Computed values

DFT (r2SCAN) predicts that orthorhombic WCoCu (Imm2) (remark: without LO-TO splitting) has a top zone-centre optical mode of 266 cm^-1.
DFT (PBEsol) predicts that hexagonal ordered NbSe0.75S0.25 (P-6m2) (at 10 GPa) (remark: without LO-TO splitting) has a top zone-centre optical mode of 401 cm^-1.
hybrid DFT (HSE06) gives ZnZr2Sn (I4/mmm) (remark: without LO-TO splitting) a top zone-centre optical mode of 224 cm^-1.
hybrid DFT (HSE06) predicts that tetragonal Zr3Ti2Zn (P4/mmm) (remark: without LO-TO splitting) has a top zone-centre optical mode of 235 cm^-1.
r²SCAN+rVV10 predicts that HfPtSSe3 (P3m1) (at 1.5 GPa) (remark: without LO-TO splitting) has a top zone-centre optical mode of 310 cm^-1.
DFT (r2SCAN) gives RbBr2 (I4/mmm) (remark: without LO-TO splitting) a top zone-centre optical mode of 223 cm^-1.
PET-OMAD-S+D3(BJ) (machine-learned potential) predicts that AgAuCl4 (C2/c) (-1% biaxial strain in the (001) plane) (remark: without LO-TO splitting) has a top zone-centre optical mode of 353 cm^-1.
DFT (PBEsol) gives hexagonal Ir2Si (P-62m) (remark: without LO-TO splitting) a top zone-centre optical mode of 450 cm^-1.
DFT (r2SCAN) predicts that BaMgIn3 (I-4m2) (+1% biaxial strain in the (001) plane) (remark: without LO-TO splitting) has a top zone-centre optical mode of 188 cm^-1.
DFT (r2SCAN) gives tetragonal NiAuIn4 (P4/mmm) (remark: without LO-TO splitting) a top zone-centre optical mode of 184 cm^-1.
PET-OMat-S (machine-learned potential) predicts that cubic Ca2ZrFeO6 (Fm-3m) (remark: without LO-TO splitting) has a top zone-centre optical mode of 762 cm^-1.
DFT (r2SCAN) predicts that monoclinic ordered In0.5Ga0.5P0.25Sb0.25As0.5 (Pm) (remark: without LO-TO splitting) has a top zone-centre optical mode of 315 cm^-1.
DFT (r2SCAN) predicts that trigonal ordered PbS0.25Se0.25Te0.5 (P3m1) (remark: without LO-TO splitting) has a top zone-centre optical mode of 193 cm^-1.
rVV10 predicts that monoclinic GeSSe (P21/m) (remark: without LO-TO splitting) has a top zone-centre optical mode of 317 cm^-1.
hybrid DFT (HSE06) predicts that Mg8SeSTe6 (Pm) (+2% uniaxial strain along [010]) (remark: without LO-TO splitting) has a top zone-centre optical mode of 311 cm^-1.
hybrid DFT (HSE06) gives orthorhombic YNi4Ge (Cmmm) (remark: without LO-TO splitting) a top zone-centre optical mode of 311 cm^-1.
hybrid DFT (HSE06) gives tetragonal ordered Mg0.2Zn0.8S0.2Te0.8 (I-4) (remark: without LO-TO splitting) a top zone-centre optical mode of 275 cm^-1.
hybrid DFT (HSE06) predicts that Ba3La (P-6m2) (on the lattice of Ba3Sr) (remark: without LO-TO splitting) has a top zone-centre optical mode of 73 cm^-1.
MACE-MPA-0 (machine-learned potential) gives LaSb2O4Br (P4/mmm) (remark: without LO-TO splitting) a top zone-centre optical mode of 505 cm^-1.
DFT (PBEsol) predicts that hexagonal ordered MoGe0.25Sn0.75 (P-6m2) (remark: without LO-TO splitting) has a top zone-centre optical mode of 269 cm^-1.
CHGNet 0.3.0+D3(BJ) (machine-learned potential) gives LiSO3F (C2/m) (-1.5% biaxial strain in the (001) plane) (remark: without LO-TO splitting) a top zone-centre optical mode of 1252 cm^-1.
DFT (r2SCAN) predicts that tetragonal SrHgIn2Ge (I4mm) (biaxially strained by -2.4% in the (110) plane) (remark: without LO-TO splitting) has a top zone-centre optical mode of 198 cm^-1.
DFT (PBEsol) gives monoclinic Sn2As2Te5 (Cm) (remark: without LO-TO splitting) a top zone-centre optical mode of 152 cm^-1.
PET-MAD-S 1.6 (machine-learned potential) predicts that monoclinic Sn2Cd3S2Te3 (C2/m) (lattice parameters set to Sn2Ge3S2Te3 values) (remark: without LO-TO splitting) has a top zone-centre optical mode of 244 cm^-1.
Experiment gives MnTe (F-43m) a highest zone-centre phonon of 190 cm⁻¹ (film, 17 K, Raman scattering). PET-OMat-S (machine-learned potential) predicts that cubic MnTe (F-43m) (remark: without LO-TO splitting) has a top zone-centre optical mode of 172 cm^-1.
SevenNet-0 (machine-learned potential) gives orthorhombic ordered YSb0.2As0.8 (Immm) (remark: without LO-TO splitting) a top zone-centre optical mode of 183 cm^-1.
Experiment gives unstrained WSe2 (P63/mmc) a highest zone-centre phonon of 310 cm⁻¹ (resonant Raman scattering). HSE06+D3 predicts that 2H-WSe2 (P63/mmc) (shear strain of +1.5% between the [11-20] and [0001] directions) (remark: without LO-TO splitting) has a top zone-centre optical mode of 323 cm^-1.
DFT (PBEsol) gives cubic MnCo2Sn (Fm-3m) (biaxially strained by -3% in the (001) plane) (remark: without LO-TO splitting) a top zone-centre optical mode of 264 cm^-1.
DFT (r2SCAN) gives orthorhombic InBiOTe (Cmme) (at 1.5 GPa) (remark: without LO-TO splitting) a top zone-centre optical mode of 376 cm^-1.
rVV10 gives triclinic AuSeH (P-1) (remark: doubtful: it relaxed to a cell whose proportions differ from the given one's by over 8%; without LO-TO splitting) a top zone-centre optical mode of 4148 cm^-1.
DFT (PBEsol) gives tetragonal YRu2Ga2C (P4/mmm) (remark: without LO-TO splitting) a top zone-centre optical mode of 526 cm^-1.
DFT (r2SCAN) gives orthorhombic CuSn2 (Pnnm) (lattice parameters set to AuSn2 values) (remark: without LO-TO splitting) a top zone-centre optical mode of 157 cm^-1.